Calculated properties

Measurements on undoped GdNbO4 (monoclinic fergusonite, C2/c) find a band gap of 4.93 eV (powder, UV-vis diffuse reflectance). DFT (PBEsol) predicts that Ta substituting for Nb in GdNbO4 (C2/c) (1 in 4) has a calculated widest DOS gap near the Fermi level EF of 3.316 eV and a calculated occupied-unoccupied gap of 3.316 eV.
PET-MAD-S 1.6 (machine-learned potential) predicts that YSc5SiSe3S2 (Cm) has a shear modulus (VRH average) of 53.31 GPa, an E_VRH of 131.4 GPa, a highest zone-center phonon frequency of the computed cell of 380.7 cm-1, a Voigt-Reuss-Hill Poisson ratio ν_VRH of 0.233, a longitudinal acoustic velocity (polycrystalline average) of 5.892 km/s and a vt (polycrystal) of 3.478 km/s.
optB88-vdW predicts that a (001) film of Ti2NbGe6 (about 14 Å thick ({0001} on the underlying hexagonal axes), with Hf for the outermost Ti) has a workfunction of 3.85 eV.
r2SCAN meta-GGA gives neutral C in an interstitial position (Cᵢ) in tetragonal Ti₂PtCu (#123) (32 atoms per supercell) a maximum atomic displacement in the host lattice of 0.084 angstrom.
r2SCAN meta-GGA predicts that monoclinic BaSrCa₂Au₄In₄ (#12) has an atomic volume of 26.7 A^3/atom.
r2SCAN+rVV10 predicts that a neutral missing Ti atom (V(Ti)) in orthorhombic YTiNO₂ (#24) (40 atoms per supercell) has a calculated widest DOS gap near the Fermi level EF of 0.858 eV and a calculated occupied-unoccupied gap of 0.690 eV.
r2SCAN meta-GGA predicts that Cd substituting for Ag (Cd(Ag)) (13-fold site) in tetragonal Ag₂Cu₃ (#129) (substituted fraction x = 1/16) has an energy of substitution of -0.24 eV.
DFT (PBEsol) gives the (101) surface of tetragonal Nb₅W₄Mo (#123) (12.6 Å thin film) a workfunction of 3.96 eV.
vdW-DF-cx predicts that a neutral missing N atom (V(N)) (site 4 of 5) in monoclinic Ga₃Al₃N₅P (#6) (relative to the pure elements, supercell of 24 atoms) (remark: doubtful: it includes the strain energy of another functional's geometry) has a defect formation enthalpy ΔHf of 3.50 eV.
DFT (PBEsol) gives Ca2LaYAg2Te6 (C2/m) a hole effective mass mh* harmonically averaged over directions of 0.348 m_e, a shear modulus (VRH average) of 19.19 GPa, an E_VRH of 49.68 GPa, a highest zone-center phonon frequency of the computed cell of 168.5 cm-1, an alloy formation enthalpy from the Cmcm parent compounds CaLaAgTe₃ and CaYAgTe₃ of -1.006 meV per atom and a Voigt-Reuss-Hill Poisson ratio ν_VRH of 0.294.
OFR2 predicts that a neutral Sr-on-Ca antisite (Sr(Ca)) (site 2 of 3) in monoclinic SrCa₅Ag₆ (#10) (24 atoms per supercell) has a density of electronic states g(E) within roughly 0.4 eV on either side of the Fermi level of 0.681 states/eV per atom.
r2SCAN meta-GGA gives the (112̄0) surface of rhombohedral HgZn₄Te₅ (#160) (6.5 Å thin film) a ⟨dNN⟩ of 2.622 angstrom, a z_max − z_min of the slab's atomic positions of 5.148 angstrom and a shortest nearest-neighbor distance of 2.582 angstrom.